Simulation summary

| formula | symmetry | case | method | remark | result | lab value |
|---|---|---|---|---|---|---|
| TiW₃ | R-3m | - | Meep, on r2SCAN | - | wire grid's extinction ratio at 365 nm 37.5 dB; wire grid's transmittance at 365 nm 64 % | - |
| MgTaOsGa | F-43m | - | r²SCAN | - | shear modulus 71 GPa; Young's modulus 189 GPa | - |
| LiDy₂Rh | Fm-3m | - | r²SCAN | - | phonon-limited resistivity at 300 K along the best direction in r2SCAN 17.81 μΩ cm; ratio of the highest to the lowest resistivity by direction in r2SCAN 1.00; phonon-limited resistivity at 77 K by Ziman's formula in r2SCAN 3.41 μΩ cm; rise of the phonon-limited resistivity with temperature at 300 K in r2SCAN 0.358 % per K; Drude lifetime of the electrons at 300 K in r2SCAN 13.0 fs; plasma energy in r2SCAN 4.60 eV | - |
| RhIrSb2S2 | P21 | - | r²SCAN | - | calculated band gap 1.24 eV | - |
| Cs₂NaP₃O₆S₃ | P2₁3 | - | r²SCAN | - | volume 21.2 Å³ per atom | - |
| BaS₂O₆F₂ | P-3m1 | element: O, hole: whole | r²SCAN | - | distance of the first peak above the first inflection 0.5 eV | - |
| InGeSiAs | Pmn2₁ | - | r2SCAN+rVV10 | - | formation energy -0.13 eV per atom | - |
| NaPb2LaSnSe5 | Cm | - | r²SCAN | - | density 6.24 g/cm³; cohesive energy 3.81 eV/atom | - |
| Ti4Fe3Ga | Im-3m | - | a learned potential, quasi-harmonic to first order, on a structure that the potential relaxed and DFT didn't | - | mean linear thermal expansion at 300 K by a learned potential 10.0 10⁻⁶/K; mean linear thermal expansion from 300 to 1000 K by a learned potential 10.7 10⁻⁶/K; mean Grüneisen parameter at 300 K by a learned potential 1.62; thermal pressure coefficient at 300 K by a learned potential 4.42 MPa/K; thermal expansion along a at 300 K by a learned potential 10.0 10⁻⁶/K; thermal expansion along b at 300 K by a learned potential 10.0 10⁻⁶/K | - |
| SnMo4Tc2Se8 | P-1 | - | r2SCAN+rVV10 | - | volume 20.6 Å³ per atom | - |
| PdCr2F8 | P-1 | - | r2SCAN+U | - | shear modulus 29 GPa; Young's modulus 67 GPa | - |
| C₁₂H₁₁BNF₃ | P1 | - | r2SCAN+rVV10 | - | shear modulus 5 GPa; Young's modulus 12 GPa | - |
| Li₂AcAlS₄ | I-42m | - | r²SCAN | - | bulk modulus 60 GPa | - |
| Cu2O | Pn-3m | - | an optimally tuned hybrid (PBE-based, with a spin-orbit correction) | - | calculated excess of the least direct gap over the band gap, by the optimally tuned hybrid 0.00 eV | - |
| CuHgZnInTe4 | I-4 | temperature: 300 | derived from AMSET without the carriers' screening of phonons (r2SCAN's bands fitted to HSE06's, with spin-orbit coupling), and from the phonons' Boltzmann equation (r2SCAN) | - | peak figure of merit with holes at 900 K for the lattice scaled from 300 K 1.32 | - |
| HP-bismuth oxide | P31c | - | r²SCAN | - | volume 16.1 Å³ per atom | Bi2O3 (P-421c): volume 16.88 Å³/atom (diffraction) |
| Zn2AuInSn2Te8 | C2/m | - | r2SCAN+rVV10 | - | volume 30.6 Å³ per atom | - |
| Ba₄In₈Ge₁₅ | R3 | - | r2SCAN+rVV10 | - | magnetic moment 0.00 μB per atom | - |
| arsenic triselenide (As₂Se₃) | R-3m | carriers: holes | HSE06 with spin-orbit coupling where it matters, at 300 K | - | density-of-states mass of the holes in HSE06 1.27 mₑ | - |
| MgGa12O19 | R-3 | temperature: 300 | r²SCAN | - | lattice thermal conductivity in its best direction at 300 K by the Boltzmann equation in r2SCAN 7.05 W/(m K); mean lattice thermal conductivity with one isotope of each element at 300 K by the Boltzmann equation in r2SCAN 7.02 W/(m K); share of the heat-carrying phonons' scattering that is by four-phonon collisions at 300 K by the Boltzmann equation in r2SCAN 14.4 %; free path beyond which half of the heat is carried at 300 K by the Boltzmann equation in r2SCAN 65.0 nm; lattice thermal conductivity along a at 300 K by the Boltzmann equation in r2SCAN 7.05 W/(m K); lattice thermal conductivity along b at 300 K by the Boltzmann equation in r2SCAN 7.05 W/(m K) | - |
| Al4GeSiTe2 | I-4 | - | r2SCAN+rVV10 | - | shear modulus 33 GPa; Young's modulus 83 GPa | - |
| Mn₃CoPd₂ | P-3m1 | - | G0W0@PBEsol | - | lifetime of electrons at 2 eV by G0W0 from PBEsol 3.7 fs; inelastic mean free path of electrons at 2 eV by G0W0 from PBEsol 1.4 nm; inelastic mean free path of electrons at 5 eV by G0W0 from PBEsol 0.8 nm; lifetime of holes at 2 eV by G0W0 from PBEsol 3.9 fs; inelastic mean free path of holes at 2 eV by G0W0 from PBEsol 0.7 nm; ratio of majority to minority electrons' paths at 2 eV by G0W0 from PBEsol 17.2 | - |
| Ba₃Sn₂O₅S₂ | I4/mmm | - | r2SCAN+rVV10 | or more | hole mass in the heaviest direction 50 mₑ | - |
| SiP₄Se₂ | P-1 | - | an independent-particle absorption spectrum (r2SCAN, shifted to HSE06's gap) | - | calculated height of the onset of absorption above the band gap 0.01 eV; birefringence at 589 nm 0.462; refractive index at 589 nm 2.79 | - |